Calculated properties

Within vdW-DF3-opt1, GaNbTaC (Pc) (m/n superlattice, m = 2, n = 2) is found to have an electronic density of states near the Fermi level (within about 0.4 eV) of 0.345 states/eV per atom.
NbSeS (P-3m1) (m/n superlattice, m = 4, n = 4) was studied in rev-vdW-DF2, where its electronic density of states near the Fermi level (within about 0.4 eV) equals 0.535 states/eV per atom.
Mg2CdTi (P4/mmm) was studied in RPA@r2SCAN (remark: doubtful: it includes the strain energy of another functional's geometry), where its ΔH_f equals 0.0 eV per atom.
Sr2CoGe (R3m) was studied in vdW-DF2, where its electronic density of states near the Fermi level (within about 0.4 eV) equals 1.052 states/eV per atom.
TaPtSe4 (P-3m1) (1 + 1 superlattice) was studied in MS2 (remark: doubtful: it includes the strain energy of another functional's geometry), where its ΔH_f equals -0.6 eV per atom.
SnGeSe4 (I-4) (3 + 3 superlattice) was studied in DFT-HSE06, where its theoretical energy gap equals 2.4 eV.
Experiment gives SnCo2Ti (Fm-3m) a formation enthalpy of -154 kJ/mol, or -0.398 eV/atom (powder, 298 K, high-temperature direct synthesis calorimetry). Heusler SnCo2Ti was studied in RPA@PBEsol (remark: doubtful: it includes the strain energy of another functional's geometry), where its ΔH_f equals -0.4 eV per atom.
Co2TeSeS2 (P21) (m/n superlattice, m = 2, n = 2) was studied in DFT-r2SCAN, where its theoretical energy gap equals 0.0 eV.
VCrB2 (C2/m) (4 + 4 superlattice) was studied in BEEF-vdW, where its electronic density of states near the Fermi level (within about 0.4 eV) equals 0.537 states/eV per atom.
GeSe2 (germanium diselenide) (I-42d) was studied in DFT-PBEsol, where its mean atomic volume equals 27 Å³/atom.
Ba2CPNIBr (Pm) (m/n superlattice, m = 2, n = 2) was studied in evGW0@r2SCAN, where its theoretical energy gap equals 4.6 eV.
ZrCr2Se (Cmcm) was studied in DFT-r2SCAN (remark: not the ground state; doubtful), where its mean atomic volume equals 16 Å³/atom.